Calculated properties

chalcopyrite AgAlS2 | DFT-PBEsol | calculated energy gap 1.83 eV [expt.: band gap = 3.13 eV (single crystal, room-temperature gap)]
CaGe4O9 in C2, (010) biaxial strain, ε∥ = +1%, ε⊥ = 0 | PBE0-1/3 | calculated energy gap 6.63 eV
Fe5Sn in Cmmm, on the lattice of Fe5Ge | hybrid DFT (HSE06) | calculated energy gap 0.00 eV
Pb2GeSiO8 in C2/m | HSE12s | calculated energy gap 1.71 eV
3R-InSe | evGW0@r2SCAN | calculated energy gap 1.38 eV [expt.: band gap = 1.26 eV (γ, single crystal, 300 K, direct)]
wurtzite GaP in P63mc, at 0.5 GPa | DFT (r2SCAN) | calculated energy gap 1.76 eV [expt.: GaP (wurtzite, P63mc): band gap = 2.13 eV (nanostructure, 4 K)]
CaYPt2 in Fm-3m | HSE12s+SOC | calculated energy gap 0.00 eV
Mg3InN in Pm-3m | WC | calculated energy gap 0.00 eV
Cd5STe4 in I-4m2 | DFT-PBEsol | calculated energy gap 0.56 eV
CuHg2InTe4 in Cm | hybrid DFT (HSE06) | calculated energy gap 0.40 eV
CsRbOsO2F4 in Cm, -1.5% biaxial strain in the (001) plane | hybrid DFT (HSE06) | calculated energy gap 3.17 eV
K4TeSe in P4/mmm | DFT (r2SCAN) | calculated energy gap 2.44 eV
Al5N2P2As in Imm2, at the lattice parameters of Ga5N2P2As | mBJ | calculated energy gap 1.79 eV
V2MoCr in Fm-3m, under uniaxial strain of +1.5% in the [110] direction, other dimensions fixed | HISS | calculated energy gap 0.00 eV
Li2SrSe2 in P-3m1 | evGW0@PBEsol | calculated energy gap 4.52 eV
ZrAuAl in P63mc, on the lattice of ZrAuGa | DFT (LDA) | calculated energy gap 0.00 eV
ZnO in F-43m, +0.8% biaxial strain parallel to (110) | DFT (r2SCAN) | calculated energy gap 1.08 eV [expt.: unstrained ZnO (zinc blende, F-43m): band gap = 3.27 eV]
Si2Ge3C in Imm2, [010]–[100] shear strain: +0.75% | TPSS | calculated energy gap 0.00 eV
K2TeBr4 in I4/mmm, at the lattice parameters of K2TeI4 | RS-DDH | calculated energy gap 4.22 eV
Na4BaP2 in R-3m | hybrid DFT (HSE06) | calculated energy gap 1.56 eV
CaMg2Se3 in Immm | ωB97X | calculated energy gap 7.61 eV
PbCl3 in Fm-3m | DFT (r2SCAN) | calculated energy gap 0.50 eV
NaLaBi2O6 in R3 | DFT (r2SCAN) | calculated energy gap 0.95 eV
Ca2AuN in R3m | TPSSh | calculated energy gap 1.03 eV